First-principles data

Na3WO4Cl (P4/nmm, #129) by revPBE → lattice constant a 7.753 Å, lattice constant c 5.516 Å; vs measured: a = 7.518, c = 5.36 Å (293 K, diffraction)
γ-Ge3N4 (Fd-3m, #227) by HSE06+D3 → lattice constant a 8.134 Å; vs measured: a = 8.213 Å (powder, X-ray diffraction)
melilite-type Sr2CdGe2OS6 by MS2 → energy of formation -1.33 eV/atom
alpha-SnSe (Pnma, #62) by RPBE → calculated band gap 0.98 eV; vs measured: band gap 0.9 eV (approximate)
spinel CdIn2O4, on the r2SCAN structure by G0W0 from r2SCAN → calculated band gap 2.74 eV
monazite-type LaVO4 by RPBE (remark: without LO-TO splitting) → top optical phonon 847 cm-1; vs measured: highest zone-centre phonon 882 cm⁻¹ (single crystal, polarized Raman)
Be (P63/mmc) by hybrid DFT (HSE06) → bulk modulus 125 GPa; vs measured: bulk modulus 120 GPa (298 K)
half-Heusler TiCoSb (F-43m) by hybrid DFT (HSE06) → lattice constant a 5.815 Å; vs measured: a = 5.883 Å (C1b half-Heusler, X-ray powder diffraction)
wurtzite CdS (P63mc, #186) by BLYP → lattice constant a 4.272 Å, lattice constant c 6.968 Å; vs measured: a = 4.135 Å (300 K)
K2O2 (Cmce), on the r2SCAN structure by AFQMC → cohesive energy 3.00 eV per atom
BaHo2ZnO5 (Pnma, #62) by r2SCANh → electronic permittivity 4.03
magnetite (Fe3O4) (Fd-3m, #227) by B3LYP → lattice constant a 8.477 Å; vs measured: a = 8.405 Å (298 K, diffraction)
C-type Y2O3, on the r2SCAN structure by G0W0 and the Bethe-Salpeter equation, for the lowest exciton, which may be dark or indirect → calculated optical gap 5.74 eV; vs measured: band gap 5.7 eV
Cs2PdSe8 (I41/acd), on the r2SCAN+rVV10 structure by G0W0 from r2SCAN → calculated band gap 2.20 eV
YbAgGe (P-62m, #189) by DFT-PBEsol → isotropic shear modulus 37.7 GPa, isotropic Young's modulus 97.7 GPa, isotropic Poisson's ratio 0.297, elastic constant C11 120 GPa, elastic constant C12 50.3 GPa, elastic constant C13 68.0 GPa; vs measured: C11 61.8 GPa (ZrNiAl type, single crystal, 4.2 K, ultrasonic phase comparison)
CsSbSe2 (P21/c, #14) by DFT-PBE → energy of formation -0.72 eV/atom